Calculated properties

Calculations on NaLuAs2O7 in C2 with r²SCAN+D3(BJ) (remark: doubtful: it includes the strain energy of another functional's geometry) yield an E_form of -2.2 eV per atom. With PET-OMat-S (machine-learned potential), we obtain for RePt8 in I4/mmm an elastic constant C44 of 101.7 GPa, an isotropic Poisson ratio (VRH) of 0.361, a polycrystalline P-wave velocity of 4.109 km/s, a speed of sound (shear waves, polycrystal) of 1.918 km/s and a Θ_D (elastic) of 257.9 K. Calculations on Rb3Cr3TeS5 in Cm with PET-OMat-S (machine-learned potential) yield an E_form of -0.8 eV per atom. With PBEsol+DMFT, we obtain for WMoSiN in Pmm2 a maximum dynamically screened moment of a d shell in the paramagnetic state of 0.157 μB, an instantaneous d-shell moment (maximum over sites) of 1.740 μB and a mass enhancement m*/m of 1.112. Calculations on LaC3O6H3 in R3m with DFT (r2SCAN) yield a mass density of 3.283 g/cm3, an average nearest-neighbor distance of 1.281 Å, an a-axis length of 10.73 Å, a c-axis lattice parameter of 4.171 Å and an average nearest-neighbor distance at the 9-coordinate La site of 2.583 Å. With vdW-DF, we obtain for YPd in Cmcm (+2.4% [010] uniaxial strain) a frequency of the lowest Γ-point optical mode (negative values denote imaginary frequencies) of 84.94 1/cm. With rMS-RPBEl, we obtain for CsTbS2 in P6_3/mmc a maximum local spin moment of 5.798 μB. With hybrid DFT (HSE06), we obtain for LiAgCu in Imm2 an E_form of -0.1 eV per atom. Calculations on Cu2SiO4 in I-42d (under biaxial strain of -0.8% in the (001) plane) with hybrid DFT (HSE06) (remark: doubtful) yield a computed band gap E_g of 2.5 eV. Calculations on alpha-TiAu with DFT (r2SCAN) yield a V/N of 17 Å³ per atom. In experiments on TiAu (Pm-3m), the volume is 17.23 Å³/atom (diffraction). With r²SCAN+SOC, we obtain for HfNb2TiC4 in P2/m a V/N of 11 Å³ per atom. Calculations on Sn4AsI3Br2 in C2/m with DFT (r2SCAN) yield an average electron effective mass of 0.17 m0.